DFT results

Formula & Symmetry & System & Theory & Remark & Calculated band gap [eV] & observed \\
\hline
intermetallic Cu$_3$Sn & I4/mmm, tetragonal & - & hybrid DFT (HSE06) & - & 0.00 & Cu3Sn (Cmcm): band gap = 0 eV (metallic, no gap) \\
ThNpO$_2$Se$_2$ & Imma, orthorhombic & - & TASK & doubtful & 0.00 & - \\
ordered CuCNSe$_{0.5}$S$_{0.5}$ & Pm, monoclinic & - & HISS+SOC & - & 3.74 & - \\
intermetallic RuRh$_4$Al$_5$ & P4/mmm, tetragonal & (110) surface plane, 6.3 Å film & BEEF-vdW & - & 0.00 & - \\
Ag$_2$HgSiOTe$_2$Se & Cm, monoclinic & - & M06-SX & - & 1.29 & - \\
SrLaCuTe3 & P21/m & (010) surface, 6.6 Å film & hybrid DFT (HSE06) & - & 1.55 & - \\
intermetallic Ti$_5$Cu & Cmmm, orthorhombic & (100) surface plane, 6.0 Å film & HSE12 & - & 0.00 & - \\
SrCuGaN (strontium copper gallium nitride) & P4/nmm, tetragonal & (100) surface plane, 15.0 Å film & DFT (LDA) & - & 0.00 & - \\
La$_3$GaSi (lanthanum gallium silicide) & P2$_1$/m, monoclinic & (010) surface plane, 9.7 Å film & MS1 & - & 0.00 & - \\
Hf4GaAsN2 & P-6m2 & (11-20) surface, 8.2 Å film & hybrid DFT (HSE06) & - & 0.00 & - \\
Cu$_2$HfS$_3$ (copper hafnium sulfide) & P2$_1$/m, monoclinic & - & DFT-PBEsol & - & 0.38 & - \\
intermetallic CaPtAl & Pnma, orthorhombic & (100) surface plane, 7.1 Å film & HSEsol & - & 0.00 & - \\
intermetallic Ni$_7$Li$_5$ & Pmm2, orthorhombic & - & DFT (r2SCAN) & - & 0.00 & - \\
L21 ScPd$_2$In & - & - & HISS & - & 0.00 & - \\
Sr$_2$PbSnO$_6$ (strontium lead tin oxide) & P2$_1$/c, monoclinic & - & r2SCAN+rVV10 & - & 1.65 & - \\
intermetallic BaLa$_3$ & P4/mmm, tetragonal & - & hybrid DFT (HSE06) & - & 0.00 & - \\
CaO$_2$ (calcium oxide) & Pna2$_1$, orthorhombic & (010) surface plane, 5.4 Å film & N12-SX & - & 2.84 & - \\
GaSF & P3m1 & sheet, 2 layers & HISS & - & 1.71 & - \\
HfTiZr2Se2O10 & Cm & - & r2SCAN+D3(BJ) & - & 0.47 & - \\
intermetallic W$_2$Rh$_3$Zn & P4/mmm, tetragonal & (110) surface plane, 7.8 Å film & HSEsol & - & 0.00 & - \\
intermetallic UPt & R$\bar{3}$m, rhombohedral & - & DFT (LDA) & - & 0.00 & UPt (phase not stated): band gap = 0 eV (a metal, no gap) \\
intermetallic FeRhCoGa & F$\bar{4}$3m, cubic & (110) surface plane, 4.1 Å film & optPBE-vdW & - & 0.00 & - \\
TiIn2 & Cmmm & - & v2-sregTM & - & 0.00 & - \\
ScGeTe3 & P21/m & sheet, 1 layer & hybrid DFT (HSE06) & - & 0.00 & - \\